Calculated properties

* WMoSe4 (space group P-6m2), +2.4% biaxial strain in the (0001) plane: HSE calculated minimum direct band gap 1.568 eV [observed: unstrained WMoSe4 (alloy, P63/mmc): smallest direct gap = 1.56 eV (optical absorption at room temperature)]